Simulation summary

La$_3$CoTiO$_8$ (Cmcm) | PBE+U | volume per atom 15 Å³/atom
Sn$_5$Ge$_2$Si$_3$ (R3m), -1.5% strain applied along the [0001] axis | PBE | volume per atom 29 Å³/atom
BaSrZr$_2$Te$_6$ (P$\bar{6}$m2) | PBE+rVV10L | volume per atom 34 Å³/atom
Ti$_5$TaAl$_2$C$_4$ (P3m1), biaxially strained by -1.2% in the (0001) plane | PET-OMat-S (machine-learned potential) | volume per atom 13 Å³/atom
KLaSiS4 (P21/m) | PET-OMat-S (machine-learned potential) | volume per atom 27 Å³/atom
PbTiO$_2$Se (P4/mmm) | LDA | volume per atom 16 Å³/atom
ScNi$_5$ (P6/mmm) | SevenNet-0 (machine-learned potential) | volume per atom 13 Å³/atom [expt.: volume 12.34 Å³/atom (diffraction)]
monoclinic HfO$_2$ | PET-MAD-S 1.6 (machine-learned potential) | volume per atom 12 Å³/atom [expt.: volume 11.53 Å³/atom (diffraction)]